Simulation summary

1. 1T-NiTe2 (P-3m1): PBEsol atomic volume 21.8 Å3/atom; vs measured: volume 22.94 Å³/atom (diffraction)
2. AcCl₃ (P6₃/m): r2SCAN, on the structure from r2SCAN+rVV10 ε∞ (r2SCAN) 3.26
3. TaNbTe₂I₂ (Cm): r2SCAN+rVV10 atomic volume 29.0 Å3/atom
4. Cs₂YInH₆ (Fm3̄m): HSE06 computed E_gap 2.02 eV